- Hf2ZrS3Se3 (P3m1, no. 156), at 2 GPa: optB86b-vdW (remark: doubtful: the gap is so narrow that the bands may be crossed or inverted) theoretical band-gap energy 0.1 eV
- BaZrO3 (Imma, no. 74): AM05 theoretical band-gap energy 3.1 eV; vs expt.: BaZrO3 (Pm-3m): band gap 5.1 eV (powder, UV-vis diffuse reflectance)
- rocksalt ZnSe: LDA (VWN) theoretical band-gap energy 0.0 eV; vs expt.: ZnSe (sphalerite, F-43m): band gap 2.58 eV (at Γ)
- CrB (Cmcm), +3.6% shear strain between [100] and [010]: DFT (PBEsol) theoretical band-gap energy 0.0 eV; vs expt.: unstrained CrB (orthorhombic, Bf type, Cmcm): band gap 0 eV (metallic, no gap)
- PtAu3 (C2/m, no. 12), +1.2% biaxial strain in the (001) plane: HISS+SOC theoretical band-gap energy 0.0 eV
- Al5P3Sb2 (R3m, no. 160): HISS theoretical band-gap energy 1.2 eV
- wurtzite BeS (P63mc, no. 186), at 4.5 GPa: HSEsol theoretical band-gap energy 4.3 eV; vs expt.: BeS (F-43m) at ambient pressure: band gap 5.5 eV
- NbMn4In (F-43m): HSE12s theoretical band-gap energy 0.0 eV
- GaAl3P3As (Pmm2, no. 25): r2SCAN meta-GGA theoretical band-gap energy 1.7 eV
- Rb4TeSeS4 (Cm, no. 8), on the lattice of Cs4TeSeS4: HSE06 hybrid DFT theoretical band-gap energy 2.1 eV
- HfZrSn2Te8 (I-4m2, no. 119): HSE06 hybrid DFT theoretical band-gap energy 0.0 eV
- Ag2AuSn2 (P3m1, no. 156), at 3 GPa: HSE06 hybrid DFT theoretical band-gap energy 0.0 eV
- TiTa5C6 (P-3m1): r2SCAN meta-GGA theoretical band-gap energy 0.0 eV
- BaPd (R-3m): HSE06 hybrid DFT theoretical band-gap energy 0.0 eV
- Ac2YTl3Te6 (C2/m), -1% biaxial strain in the (010) plane: HSE06 hybrid DFT theoretical band-gap energy 1.5 eV
- Zr4TiIn (P4/mmm, no. 123): DFT-LDA theoretical band-gap energy 0.0 eV
- Cs2GeF2Cl4 (I4/mmm, no. 139): DD-RSH-CAM theoretical band-gap energy 7.2 eV
- FeSi2 (P4/mmm), -2% uniaxial strain along [001]: HSEsol theoretical band-gap energy 0.0 eV; vs expt.: unstrained FeSi2 (orthorhombic β, Cmce): band gap 0.85 eV (298 K, direct)
- LiZrPdIn (F-43m): HSE06 hybrid DFT theoretical band-gap energy 0.8 eV
- Ga3P2As (I-4m2, no. 119), -1% biaxial strain in the (001) plane: HSE06 hybrid DFT theoretical band-gap energy 2.1 eV
- Hf3Ir2Cu (P4/mmm): DFT (PBEsol) theoretical band-gap energy 0.0 eV
- Zr2As2O (C2/m, no. 12): HSE06 hybrid DFT theoretical band-gap energy 0.0 eV
- Li3MoS3F3 (R3, no. 146): DFT (PBEsol) theoretical band-gap energy 0.5 eV
- Fr5CuO2Po (P4/mmm, no. 123): LC-ωPBE theoretical band-gap energy 6.0 eV
- NaLiIn2Se4 (I-4, no. 82): HSE06 hybrid DFT theoretical band-gap energy 2.5 eV
- InGa2AsSb2 (P3m1), -3.6% biaxial strain in the (0001) plane, other dimensions held: HSE06 hybrid DFT theoretical band-gap energy 0.0 eV
- Sr2CN2BrI (Cm, no. 8): r2SCAN meta-GGA theoretical band-gap energy 4.5 eV
- rocksalt CsF (Fm-3m, no. 225), +1.6% uniaxial strain along [001], other dimensions held: HSE06@PBE theoretical band-gap energy 7.3 eV; vs expt.: unstrained CsF (rocksalt, Fm-3m): band gap 9.9 eV
- Be2Cd2HgTe5 (R3m, no. 160): HSE06 hybrid DFT theoretical band-gap energy 1.4 eV
- SnSb3 (Pmm2, no. 25): r2SCAN meta-GGA theoretical band-gap energy 0.0 eV
- Mg4Zn3O7 (I4/mmm, no. 139): revPBE0 theoretical band-gap energy 4.4 eV
- Ba6MoWO12 (R-3, no. 148): mBEEF theoretical band-gap energy 3.0 eV